DFT results

| Crystal | Symmetry | Case | Functional | Remark | Result | experiment |
|---|---|---|---|---|---|---|
| CaTiAsBr | No. 25 | on the lattice of CaTiAsI | revPBE | doubtful | density of states N(E) averaged over approximately EF ± 0.2 eV 0.304 states/eV per atom; spin polarization near the Fermi level 99.78 % | - |
| CsCl-type LaMg | - | - | DFT (PBEsol) | - | calculated density 4.546 g/cm^3; average nearest-neighbor distance 3.383 angstrom; unit-cell parameter a 3.907 angstrom; mean Mg-site bond distance (CN = 8) 3.383 angstrom | a = 3.98 Å (B2) |
| TaNbTi2Al12 | Pmmm | - | PET-OMat-S (machine-learned potential) | - | mean atomic volume 15.9 Å³ per atom | - |
| GeSi2 | No. 12 | +2.4% uniaxial strain along [100] | optB86b-vdW | - | mean atomic volume 21.7 Å³ per atom | - |
| CsBrF | I4/mmm | - | SevenNet-l3i5 (machine-learned potential) | without LO-TO splitting | ω_max(Γ) 300 cm-1 | - |
| GeSi3 | P21/m | - | DFT (PBE) | - | shortest Ge nearest-neighbour distance 2.400 angstrom; maximum distance from Ge to its first-shell neighbors 2.441 angstrom | - |
| VTi2NbSi8 | No. 38 | - | PET-OMAD-S (machine-learned potential) | - | GH 90.13 GPa; isotropic Young's modulus in the Voigt–Reuss–Hill (VRH) scheme 223.8 GPa | - |
| Os2MgZn4Ga | No. 166 | - | RPBE | - | density of states N(E) averaged over approximately EF ± 0.2 eV 0.401 states/eV per atom | - |
| Pb2ScTaS6 | No. 12 | +1% uniaxial strain along [100], other dimensions held | DFT (PBE) | - | theoretical minimum vertical band gap 0.743 eV | - |
| wurtzite CdTe | No. 186 | +1% uniaxial strain along [1-100], other dimensions held | DFT-LDA | - | direction-averaged hole mass mh (harmonic mean) 0.150 mₑ; ΔE vs. the undeformed cell 0.683 meV atom⁻¹; σ (uniaxial, tension positive) 0.651 GPa | unstrained CdTe (F-43m): hole mass 0.72 mₑ (of the heavy hole) |
| Mg3S2Se | No. 119 | - | DFT (PBEsol) | - | calculated density 2.523 g/cm^3; average nearest-neighbor distance 2.472 angstrom; unit-cell parameter a 4.067 angstrom; c-axis lattice parameter 17.19 angstrom; mean Mg-site bond distance (CN = 4) 2.488 angstrom | - |
| farringtonite Mg3P2O8 | P21/c | +4.5% shear strain between [100] and [010] | HSE06@PBE | - | theoretical minimum vertical band gap 6.925 eV | - |
| ThV2H2 | No. 191 | - | PET-OMat-S (machine-learned potential) | - | GH 48.17 GPa; isotropic Young's modulus in the Voigt–Reuss–Hill (VRH) scheme 123.9 GPa; C11 126.7 GPa; C12 82.26 GPa; C13 52.78 GPa; C33 259.7 GPa | - |
| fluorite-type PtIn2 | - | on the lattice of PtSn2 | DFT (PBEsol) | - | lowest ω_opt(Γ) (< 0 if imaginary) 124.5 cm-1 | - |
| GaTe | - | ultrathin sheet, +6% uniaxial strain in its plane, at right angles to a shortest lattice vector, other dimensions held | r2SCAN meta-GGA | - | ionization potential 5.45 eV | - |
| PtNiGe2 | No. 26 | -3% uniaxial strain along [001] | DFT (PBEsol) | - | mean atomic volume 14.5 Å³ per atom | - |